Calculations on HfSSe (No. 156) (+1.5% biaxial strain in the (0001) plane) with PBE+D3(BJ) yield a mean atomic volume of 23.4 A^3/atom.
Measurements on NaF (Fm-3m) find a volume of 12.49 Å³/atom (341 K, diffraction). With rSCAN, we obtain for rock salt NaF a mean atomic volume of 12.1 A^3/atom.